Formula & Symmetry & Case & Theory & Remark & Result & experiment \\
\hline
3R-MoS2 & No. 160 & sheared by +3% between the [1-100] and [0001] axes & r2SCAN50 & - & calculated minimum direct energy gap 4.538 eV & - \\
tetragonal Fe3GaZn2 & No. 123 & - & MACE-MPA-0 (machine-learned potential) & - & lowest ω_opt(Γ) (< 0 if imaginary) 122.9 cm⁻¹ & - \\
orthorhombic CdSnO2 & No. 25 & at 16 gigapascals & rVV10 & - & cell volume per atom 13.6 A^3/atom & - \\
AuBe5-type UNi5 & - & +3% equibiaxial strain in (001) & r2SCAN+SOC & - & strain energy per atom 18.10 meV per atom; average in-plane normal stress (+ tensile, − compressive) 7.407 GPa & - \\
rhombohedral BaGa2P2O7 & No. 155 & constrained to the BaGa2B2O7 lattice & vdW-DF-cx & doubtful: a control may not isolate what it is meant to, or may not be quite as described & calculated E_gap 3.88 eV & - \\
rutile-type WO2 & - & -0.5% equibiaxial strain in (100) & HSE06 & - & density of electronic states g(E) within roughly 0.2 eV on either side of the Fermi level 0.145 states/eV per atom & - \\
cubic BaFeO3 & Pm-3m & +1.2% uniaxial strain along [111] & r2SCAN & - & net magnetic moment μ 0.80 μB per atom & unstrained BaFeO3 (cubic perovskite, Pm-3m): saturation moment per atom 0.7 μB (powder, in a saturating field, magnetisation) \\
trigonal Pb2H3Br & No. 164 & - & vdW-DF-cx+U+SOC & - & density of electronic states g(E) within roughly 0.2 eV on either side of the Fermi level 0.064 states/eV per atom & - \\
tetragonal FePd2Ni5 & No. 139 & - & PET-OMat-S (machine-learned potential) & - & isotropic shear modulus μ (Hill approximation) 80.45 GPa; Hill Young's modulus E_H 210.5 GPa; C11 255.9 GPa; C12 144.0 GPa; C13 153.0 GPa; C33 235.2 GPa & - \\
orthorhombic La2LuNiAl3Ge2 & No. 38 & +2% uniaxial deformation along [010] & r2SCAN & - & density of electronic states g(E) within roughly 0.2 eV on either side of the Fermi level 0.462 states/eV per atom; strain energy per atom 0.923 meV per atom; stress along the uniaxial loading direction (positive for tension) 0.903 GPa & - \\
monoclinic AgCu2Al & No. 6 & under uniaxial strain of +2.4% in the [010] direction, other dimensions fixed & r2SCAN & - & density of electronic states g(E) within roughly 0.2 eV on either side of the Fermi level 0.282 states/eV per atom; stress along the uniaxial loading direction (positive for tension) 4.125 GPa & - \\
C6Al2Cl10N2S4 & P-1 & at 1.5 GPa & rVV10 & - & directional harmonic mean hole mass ⟨1/m_h*⟩⁻¹ 2.868 m_e & - \\
monoclinic C7H8N4S & No. 4 & - & RS-DDH & - & calculated minimum direct energy gap 5.161 eV & - \\
trigonal CsCdCoH6 & No. 149 & at 6 gigapascals & PBEsol & - & m_e* 0.88 m_e & - \\
hexagonal Ta6SiC2 & No. 174 & - & HSE06 & - & calculated E_gap 0.00 eV & - \\
tetragonal Sc5Ag4Li & No. 123 & - & r2SCAN & - & calculated density 5.466 g/cm³; mean nearest-neighbor separation 2.952 angstrom; a-axis lattice constant 3.437 angstrom; unit-cell edge length c 17.06 angstrom; average of the 8 shortest interatomic distances from the Li site 3.013 angstrom & - \\